Calculated properties

At the rMS-RPBEl level, MnBiSbO$_6$ (P312, #149) (remark: doubtful: the cell and its end members may not have kept one structure) shows a mixing enthalpy with respect to P$\bar{3}$1m MnSb$_2$O$_6$ and P$\bar{3}$1m MnBi$_2$O$_6$ of 34.20 meV per atom.
According to r2SCAN, ordered Mg$_{0.75}$Cd$_{0.25}$Te (P$\bar{4}$3m, #215) (-0.5% uniaxial strain along [111]) (remark: without LO-TO splitting) has a maximum zone-center phonon frequency (no LO-TO splitting) of 271 cm-1.
At the HSE06 level, BeCu$_2$BrCl$_3$ (Cm, #8) (-0.8% biaxial strain in the (010) plane) shows a lattice parameter along the a axis of 7.778 Å, a lattice constant b of 8.040 Å, a c lattice constant of 6.163 Å, a mass per unit volume of 3.498 g/cc, an average distance from each atom to its closest neighbor of 2.141 Å and a shortest Be–neighbor distance in the first coordination shell of 2.018 Å.
When GeCl4 (P21/c) is measured, the volume is 29.76 Å³/atom (193 K, diffraction). At the SevenNet-l3i5+D3(BJ) (machine-learned potential) level, GeCl$_4$ (I$\bar{4}$2m, #121) shows an average volume per atom of 29.6 Å³/atom.
Experimentally, CaCO3 (calcite, R-3c) has a highest zone-centre phonon of 1440 cm⁻¹ (powder, film, micro-Raman). At the PBEsol level, calcite (CaCO$_3$) (at 5 GPa) (remark: without LO-TO splitting) shows a maximum zone-center phonon frequency (no LO-TO splitting) of 1461 cm-1.
According to PBEsol, hexagonal-diamond Ge (P63/mmc) (started as lonsdaleite) has a ΔE vs. the cubic diamond phase of 17.57 meV per atom.
According to HLE17, NaIrSe2 (R-3m) has a m$_e$* of 0.36 mₑ.
In experiments on MnGe (B20 (FeSi type), P213) at ambient pressure, a = 4.795 Å (X-ray powder diffraction). At the r2SCAN level, MnGe (P213) (at 15 GPa) shows a lattice parameter along the a axis of 4.619 Å, a mass per unit volume of 8.601 g/cc, an average distance from each atom to its closest neighbor of 2.362 Å, a shortest Ge–neighbor distance in the first coordination shell of 2.362 Å, a maximum distance from Ge to its first-shell neighbors of 2.858 Å and a ΔV/V$_0$ of -10.92 %.
At the DD-r²SCANH level, BrF$_3$ (Cmc2$_1$, #36) shows a calculated E$_g$ of 5.50 eV.
At the PBEsol level, Hf$_3$NbCN$_3$ (Pmmm, #47) shows a bulk modulus of 285 GPa.
At the HISS level, Ti$_2$HfIn (Cmmm, #65) shows an average volume per atom of 19.4 Å³/atom.
At the r2SCAN level, DyCoSi$_3$ (I4mm, #107) (on the lattice of DyIrSi3) shows a total magnetic moment per atom of 0.95 μB/atom.
According to PET-MAD-S 1.6 (machine-learned potential), Y$_{10}$PN (P2/m, #10) has a bulk modulus of 44 GPa.
At the r2SCAN level, ordered Y$_3$ZnAl$_{0.5}$In$_{1.5}$ (I4mm, #107) shows an E$_{form}$ of -0.53 eV per atom.
At the MACE-MPA-0 (machine-learned potential) level, MoSi2-type Au$_2$Al (I4/mmm, #139) (+1% biaxial strain in the (001) plane) shows a lowest optical-branch frequency at the BZ center (negative for an imaginary mode) of 86.26 cm-1.
As measured, Ga2Te5 (I4/m) has a = 7.913, c = 6.848 Å (X-ray diffraction) and a density of 5.85 g/cm³ (tetragonal, single crystal, directly measured density). At the r2SCAN level, Ga$_2$Te$_5$ (I4/m, #87) shows a lattice parameter along the a axis of 8.151 Å, a c lattice constant of 6.919 Å, a mass per unit volume of 5.617 g/cc, an average distance from each atom to its closest neighbor of 2.707 Å and a mean Ga–neighbor distance (4 nearest neighbors) of 2.651 Å.